Simulation summary

rhombohedral TlTaF6 in R-3m, #166 by HSE06 => calculated energy band gap 6.90 eV
tetragonal ZrVAl2 in I4/mmm, #139 by r2SCAN => calculated energy band gap 0.00 eV
tetragonal SrAg2P4 in I4/mmm, #139, with the lattice vectors of SrPd2P4 by LAK => calculated energy band gap 0.00 eV
rhombohedral Al5As3Sb2 in R3m, #160, with the lattice vectors of Ga5As3Sb2 by r2SCAN => calculated energy band gap 1.10 eV
tetragonal ScYPt2 in P4/mmm, #123 by r2SCAN+SOC => calculated energy band gap 0.00 eV
orthorhombic SrCaMgBiSb in Cmc2_1, #36 by sX-LDA => calculated energy band gap 0.51 eV
rhombohedral CdGaSbTe in R3m, #160, with the lattice vectors of HgGaSbTe by GW (G0W0 from HSE06) => calculated energy band gap 0.90 eV
ScFBrI in R3m by DD-PBE0 => calculated energy band gap 3.05 eV
rhombohedral NaAlSn2O6 in R3, #146 by HSE06 => calculated energy band gap 3.78 eV
rhombohedral La2Zr3Zn2 in R3m, #160 by HISS => calculated energy band gap 0.00 eV
orthorhombic Cu2SiS3 in Cmc2_1, #36 by PBEsol+U => calculated energy band gap 1.57 eV [experiment: Cu2SiS3 (Cc): band gap 2.56 eV (powder)]
rhombohedral GaAlN2 in R3m, #160, ε_biax = -1% in the (10-10) plane by RS-DDH+SOC => calculated energy band gap 4.36 eV
tetragonal CaZn3Ge in I4mm, #107 by mBEEF => calculated energy band gap 0.00 eV
SbNO in Cc, +1% biaxial strain in the (001) plane by HSE06 => calculated energy band gap 2.73 eV
monoclinic TaGaOCl4 in C2, #5 by r2SCAN => calculated energy band gap 2.10 eV
tetragonal InGa2AlAs4 in P-42m, #111 by HSE06 => calculated energy band gap 1.29 eV